{"compound": "hexagonal manganese diboride (MnB₂)", "space_group": "P6/mmm, #191", "system": "in the unit cell of TiB₂", "method": "PBEsol", "remark": "without LO-TO splitting", "maximum zone-center phonon frequency (no LO-TO splitting) [cm⁻¹]": 735}
{"compound": "trigonal Sc₂InGaO₆", "space_group": "P-3m1, #164", "system": "+1% (0001) biaxial strain", "method": "PBEsol", "remark": "without LO-TO splitting", "maximum zone-center phonon frequency (no LO-TO splitting) [cm⁻¹]": 628}
{"compound": "tetragonal Mg₂ZnO₃", "space_group": "I4/mmm, #139", "system": "+1.5% (001) biaxial strain", "method": "PBEsol", "remark": "without LO-TO splitting", "maximum zone-center phonon frequency (no LO-TO splitting) [cm⁻¹]": 562}
{"compound": "Nb2IrCo5", "space_group": "Amm2", "method": "MACE-MPA-0 (machine-learned potential)", "remark": "without LO-TO splitting", "maximum zone-center phonon frequency (no LO-TO splitting) [cm⁻¹]": 243}
{"compound": "ZrSiO4", "space_group": "F-43m", "system": "-1% biaxial strain in the (110) plane", "experiment": "unstrained ZrSiO4 (zircon, tetragonal, I41/amd): highest zone-centre phonon 1008 cm⁻¹ (Raman spectroscopy)", "method": "r²SCAN", "remark": "without LO-TO splitting", "maximum zone-center phonon frequency (no LO-TO splitting) [cm⁻¹]": 1078}
{"compound": "antifluorite lithium selenide", "system": "+1.5% (110) biaxial strain", "method": "PBE", "remark": "without LO-TO splitting", "maximum zone-center phonon frequency (no LO-TO splitting) [cm⁻¹]": 334}
{"compound": "cubic Na₃NbSe₄", "space_group": "I-43m, #217", "method": "PET-OMat-S (machine-learned potential)", "remark": "without LO-TO splitting", "maximum zone-center phonon frequency (no LO-TO splitting) [cm⁻¹]": 286}
{"compound": "rhombohedral ordered Sn₁.₅Ge₁.₅P₄", "space_group": "R3, #146", "method": "SevenNet-l3i5 (machine-learned potential)", "remark": "without LO-TO splitting", "maximum zone-center phonon frequency (no LO-TO splitting) [cm⁻¹]": 323}
{"compound": "BaPdS2", "space_group": "Imma", "method": "SevenNet-0 (machine-learned potential)", "remark": "without LO-TO splitting", "maximum zone-center phonon frequency (no LO-TO splitting) [cm⁻¹]": 279}
{"compound": "orthorhombic GaAl₃As₃Sb", "space_group": "Pmm2, #25", "method": "GFN1-xTB (tight binding)", "remark": "without LO-TO splitting", "maximum zone-center phonon frequency (no LO-TO splitting) [cm⁻¹]": 374}
{"compound": "trigonal CdHgSTe", "space_group": "P3m1, #156", "system": "under uniaxial strain of -0.5% in the [0001] direction", "method": "SevenNet-0+D3(BJ) (machine-learned potential)", "remark": "without LO-TO splitting", "maximum zone-center phonon frequency (no LO-TO splitting) [cm⁻¹]": 249}
{"compound": "monoclinic WTi₂SnS₈", "space_group": "C2/m, #12", "method": "PET-MAD-S 1.6 (machine-learned potential)", "remark": "without LO-TO splitting", "maximum zone-center phonon frequency (no LO-TO splitting) [cm⁻¹]": 388}
{"compound": "D022 zirconium trialuminide", "space_group": "I4/mmm, #139", "method": "LDA", "remark": "without LO-TO splitting", "maximum zone-center phonon frequency (no LO-TO splitting) [cm⁻¹]": 344}
{"compound": "tetragonal Mg₂CdZnO₄", "space_group": "P4/mmm, #123", "method": "AM05", "remark": "without LO-TO splitting", "maximum zone-center phonon frequency (no LO-TO splitting) [cm⁻¹]": 549}
{"compound": "ordered Sn₀.₅Ge₀.₅Se₂", "system": "nanosheet, biaxially strained in plane by +1.2%", "method": "PET-OMAD-S (machine-learned potential)", "remark": "without LO-TO splitting", "maximum zone-center phonon frequency (no LO-TO splitting) [cm⁻¹]": 267}
{"compound": "rhombohedral ordered AlP₀.₈As₀.₂", "space_group": "R3m, #160", "method": "SevenNet-l3i5+D3(BJ) (machine-learned potential)", "remark": "without LO-TO splitting", "maximum zone-center phonon frequency (no LO-TO splitting) [cm⁻¹]": 441}
{"compound": "tetragonal Pb₃S₂Se", "space_group": "I4/mmm, #139", "method": "PET-OMat-S (machine-learned potential)", "remark": "without LO-TO splitting", "maximum zone-center phonon frequency (no LO-TO splitting) [cm⁻¹]": 176}
{"compound": "tetragonal FeCo₂Pd", "space_group": "P4mm, #99", "method": "SevenNet-0 (machine-learned potential)", "remark": "without LO-TO splitting", "maximum zone-center phonon frequency (no LO-TO splitting) [cm⁻¹]": 285}
{"compound": "ZrTiTe4", "system": "sheet, +1.2% biaxial strain in its plane", "method": "r²SCAN+D3(BJ)-ATM", "remark": "without LO-TO splitting", "maximum zone-center phonon frequency (no LO-TO splitting) [cm⁻¹]": 246}
{"compound": "rhombohedral Sb", "space_group": "R-3m", "system": "+2.4% biaxial strain in the (0001) plane", "experiment": "unstrained Sb (rhombohedral beta-antimony, R-3m): highest zone-centre phonon 150.1 cm⁻¹ (Raman microscopy)", "method": "PBEsol", "remark": "without LO-TO splitting", "maximum zone-center phonon frequency (no LO-TO splitting) [cm⁻¹]": 128}
{"compound": "orthorhombic BaPt₃O₆", "space_group": "Cmmm, #65", "method": "MACE-MPA-0 (machine-learned potential)", "remark": "without LO-TO splitting", "maximum zone-center phonon frequency (no LO-TO splitting) [cm⁻¹]": 584}
{"compound": "Y2ScGaN4", "space_group": "P2/m", "method": "PBEsol", "remark": "without LO-TO splitting", "maximum zone-center phonon frequency (no LO-TO splitting) [cm⁻¹]": 616}
{"compound": "monoclinic In₃AlSb₂As₂", "space_group": "C2, #5", "method": "PBEsol", "remark": "without LO-TO splitting", "maximum zone-center phonon frequency (no LO-TO splitting) [cm⁻¹]": 331}
{"compound": "NbCoTe₂", "system": "nanosheet, biaxially strained in plane by -1%", "method": "PBEsol", "remark": "without LO-TO splitting", "maximum zone-center phonon frequency (no LO-TO splitting) [cm⁻¹]": 305}
{"compound": "cubic dipotassium sodium hexafluoroaluminate (K₂NaAlF₆)", "space_group": "Fm-3m, #225", "experiment": "highest zone-centre phonon 590 cm⁻¹ (infrared band)", "method": "PBEsol", "remark": "without LO-TO splitting", "maximum zone-center phonon frequency (no LO-TO splitting) [cm⁻¹]": 583}
{"compound": "orthorhombic ordered Mg₀.₄Zn₀.₆O", "space_group": "Imm2, #44", "method": "MACE-MPA-0 (machine-learned potential)", "remark": "without LO-TO splitting", "maximum zone-center phonon frequency (no LO-TO splitting) [cm⁻¹]": 550}
{"compound": "InAuO", "space_group": "P4/mmm", "method": "PBEsol", "remark": "without LO-TO splitting", "maximum zone-center phonon frequency (no LO-TO splitting) [cm⁻¹]": 273}
{"compound": "Zn2SSe", "space_group": "P3m1", "system": "-0.75% uniaxial strain along [11-20]", "method": "PBE", "remark": "without LO-TO splitting", "maximum zone-center phonon frequency (no LO-TO splitting) [cm⁻¹]": 286}
{"compound": "rhombohedral Bi₂SeTe₂", "space_group": "R3m, #160", "experiment": "Bi2SeTe2 (R-3m): highest zone-centre phonon 155 cm⁻¹ (at 10 K, by Raman scattering, on a single crystal)", "method": "rev-vdW-DF2", "remark": "without LO-TO splitting", "maximum zone-center phonon frequency (no LO-TO splitting) [cm⁻¹]": 148}
{"compound": "orthorhombic InBAsSb", "space_group": "Pmm2, #25", "method": "MACE-MPA-0 (machine-learned potential)", "remark": "without LO-TO splitting", "maximum zone-center phonon frequency (no LO-TO splitting) [cm⁻¹]": 404}
{"compound": "tetragonal Cs₂Rb₂Cl₃Br", "space_group": "P4mm, #99", "method": "PBE", "remark": "without LO-TO splitting", "maximum zone-center phonon frequency (no LO-TO splitting) [cm⁻¹]": 129}
{"compound": "rhombohedral PbSiSb₂", "space_group": "R3m, #160", "method": "PBE+D3(BJ)", "remark": "without LO-TO splitting", "maximum zone-center phonon frequency (no LO-TO splitting) [cm⁻¹]": 368}